First-principles data

[PBEsol] Cd2Hg2BeS5 (Imm2, orthorhombic): CBM effective mass = 0.09 mₑ
[PET-OMat-S (machine-learned potential)] TaTl3Te4 (I-43m, cubic): formation enthalpy = -0.32 eV per atom
[TM] CaAg4Sb2 (R-3m, rhombohedral): N(E) within ~0.2 eV of E_F = 0.166 states/eV per atom
[PET-OMAD-S (machine-learned potential)] Heusler SnCuRh2 (Fm-3m, cubic): incompressibility = 187 GPa
[LAK] MnVCs2F6 (Fm-3m, cubic), at the lattice parameters of Rb2VMnF6: maximum local spin moment = 4.598 μ_B
[r2SCAN+SOC] LuFrSe2 (P63/mmc, hexagonal): volume = 31.9 A^3/atom
[SCAN+rVV10] pyrite-type PdN2: volume = 9.8 A^3/atom
[SevenNet-0 (machine-learned potential)] TiBi2ZnO6 (R3, rhombohedral): volume = 13.2 A^3/atom
[PBEsol] Cu2In2TeS3 (C2): formation enthalpy = -0.42 eV per atom
[rigid-ion Morse (force field)] ordered Si0.5Ge0.5O2 (I-4, tetragonal), superlattice with a 1 + 1 repeat (remark: doubtful): volume = 18.9 A^3/atom
[r²SCAN] Al4V2Sc (I4/mmm, tetragonal): crystallographic density D_x = 3.810 g/cc, mean NN distance = 2.625 Å, lattice constant a = 6.585 Å, lattice parameter c = 5.122 Å, mean bond length between the V site and its 10 nearest neighbours = 2.672 Å
[MS0] Sc3As2S (P-3m1, trigonal), under biaxial strain of +3.6% in the (0001) plane: volume = 20.7 A^3/atom
[PET-MAD-S 1.6 (machine-learned potential)] LuBa2PO6 (Fm-3m, cubic), under biaxial strain of +1.6% in the (001) plane: softest optical mode frequency at q = 0 (negative if unstable) = 140.3 cm^-1
[HSE06] ordered Cd0.25Hg0.25Zn0.5S (I-42m, tetragonal), at the lattice parameters of MgHgZn2S4: theoretical band-gap energy = 2.12 eV
[LDA] ordered Zr0.5Hf0.5S1.5Te0.5 (P3m1, trigonal), under biaxial strain of +1% in the (0001) plane: N(E) within ~0.2 eV of E_F = 0.253 states/eV per atom, energy difference ΔE with respect to the unstrained lattice = 1.971 meV/atom, half-trace of the in-plane stress tensor (compression negative) = 1.327 GPa
[PBEsol] PdV (Pmma, orthorhombic) (remark: without LO-TO splitting): ω_max(Γ) = 245 cm^-1
[SOGGA] SrBe2As2 (P-3m1, trigonal): m_h* (harmonic average over directions) = 0.214 mₑ, modulus of rigidity (Hill average) = 37.39 GPa, polycrystalline Young's modulus (Hill) = 95.60 GPa, stiffness matrix element C11 = 149.2 GPa, stiffness matrix element C12 = 28.97 GPa
[PBEsol] Ga4B3As7 (R3m, rhombohedral): Θ_D (elastic) = 411.1 K
[PBEsol] BiAg5Ba2Se6 (C2/m, monoclinic): formation enthalpy = -0.71 eV per atom
[SevenNet-l3i5 (machine-learned potential)] AlLu (Pm-3m, cubic), +0.8% axial strain in the [001] direction: volume = 21.8 A^3/atom
[r²SCAN] CdGaSbSe (R3m), -3% biaxial strain in the (0001) plane: energy difference ΔE with respect to the unstrained lattice = 18.89 meV/atom, half-trace of the in-plane stress tensor (compression negative) = -3.496 GPa
[r2SCAN+D4] ordered ZnS0.75Te0.25 (I-42m, tetragonal): volume = 21.3 A^3/atom
[PET-MAD-S 1.6+D3(BJ) (machine-learned potential)] KSbS2 (C2/c, monoclinic): κ_l,avg (300 K) = 1.567 W/(m K), directionally averaged lattice thermal conductivity at 300 K without isotope scattering = 1.571 W/(m K) [expt.: thermal conductivity 1.58 W/(m K) (300 K)]
[HSE06] FeNb3 (Fm-3m, cubic), at the lattice parameters of Nb3Ru: net magnetization = 0.40 μB/atom